DFT-PBEsol run on La2Ni2GaAs in P-6m2 finished: calculated energy gap = 0.00 eV
rVV10 run on rhombohedral Hf5C in R-3m, rhombohedral finished: calculated energy gap = 0.00 eV
GAM run on NaScH4 in Cmcm finished: softest optical mode frequency at q = 0 (negative if unstable) = -68.38 cm⁻¹, orientationally averaged electronic relative permittivity ε_r,∞ = 3.905, polarization-averaged long-wavelength refractive index = 1.976
DFT-PBEsol run on rhombohedral CaAg4Sb2 in R-3m, rhombohedral finished: mass density = 7.958 g/cc, mean nearest-neighbour (NN) spacing = 2.846 Å, lattice parameter a = 4.656 Å, lattice constant c = 23.84 Å, mean distance between the calcium site and the 14 closest atoms = 3.405 Å
DFT-PBEsol run on GaAl2N3 in P4/nmm, +1.2% biaxial strain in the (110) plane (remark: without LO-TO splitting) finished: highest-frequency Γ mode without LO–TO splitting = 772 cm⁻¹
DFT-HSE06 run on rhombohedral Ga4Al3PAs6 in R3m, rhombohedral, uniaxial [0001] strain of -1.5% finished: mean ε_trans = 0.289 %
HISS run on NbSe in P63/mmc, on the lattice of NbS finished: softest optical mode frequency at q = 0 (negative if unstable) = 190.0 cm⁻¹
SCAN+rVV10 run on trigonal ordered GeS0.5SeTe0.5 in P3m1, trigonal finished: mean density of states in a window of roughly ±0.2 eV centred on E_F = 0.434 states/eV per atom
DFT-r2SCAN run on tetragonal RbKTe in P4/nmm, tetragonal (remark: doubtful) finished: directional harmonic mean hole mass ⟨1/m_h*⟩⁻¹ = 1.472 m_0
SevenNet-0 (machine-learned potential) run on cubic Ni2SiO4 in Fd-3m, cubic, -0.8% biaxial strain parallel to (110) finished: V/N = 9.5 Å^3/atom [measured: unstrained Ni2SiO4 (Fd-3m): volume = 9.30 Å³/atom (293 K, diffraction)]
DFT-r2SCAN run on hexagonal TaRuCo in P63/mmc, hexagonal, uniaxial [0001] strain of -1.5% finished: mean ε_trans = 0.378 %
PET-OMat-S+D3(BJ) (machine-learned potential) run on In2PbBr6 in R3 finished: formation enthalpy = -1.02 eV per atom
HISS run on monoclinic Ca2SiSe5 in Cm, monoclinic finished: V/N = 26.5 Å^3/atom
HISS+SOC run on orthorhombic W3Ti in Ama2, orthorhombic, constrained to the W3Mo lattice (remark: doubtful) finished: mean density of states in a window of roughly ±0.2 eV centred on E_F = 0.644 states/eV per atom
BEEF-vdW run on hexagonal Sc2N in P63mc, hexagonal finished: mean density of states in a window of roughly ±0.2 eV centred on E_F = 0.781 states/eV per atom
DFT-PBEsol run on Au3Ag in Pmm2 finished: softest optical mode frequency at q = 0 (negative if unstable) = 47.55 cm⁻¹
DFT (LDA) run on trigonal Bi4Sb2S3 in P-3m1, trigonal (remark: without LO-TO splitting) finished: highest-frequency Γ mode without LO–TO splitting = 221 cm⁻¹
DFT-HSE06 run on KNaAsH in P3m1 finished: calculated smallest valence-to-conduction band gap at the same k-point = 1.834 eV
DFT-HSE06 run on monoclinic ordered Sc0.5In0.25Ga0.25N in P2/m, monoclinic, biaxially strained by +2.4% in the (001) plane, cell otherwise fixed finished: calculated smallest valence-to-conduction band gap at the same k-point = 3.017 eV
DFT-PBEsol run on tetragonal Li2PbGeSe4 in I-42m, tetragonal finished: orientationally averaged electronic relative permittivity ε_r,∞ = 9.997, polarization-averaged long-wavelength refractive index = 3.162
rVV10 run on trigonal GaB2N2Sb in P3m1, trigonal finished: V/N = 13.2 Å^3/atom
DFT-PBEsol run on tetragonal AgCu2SbS4 in I-42m, tetragonal finished: softest optical mode frequency at q = 0 (negative if unstable) = 41.73 cm⁻¹
DFT-r2SCAN run on MgCdZr2Zn2 in Imma finished: mass density = 6.442 g/cc, mean nearest-neighbour (NN) spacing = 2.854 Å, lattice parameter a = 4.381 Å, unit-cell edge length b = 4.404 Å, lattice constant c = 24.04 Å, Mg–neighbour distance averaged over the 12 closest atoms = 3.014 Å
DFT-PBEsol run on pyrite-type PtN2, uniaxial [001] strain of -0.75% finished: energy relative to the unstrained structure = 1.247 meV/atom, σ (uniaxial, tension positive) = -5.843 GPa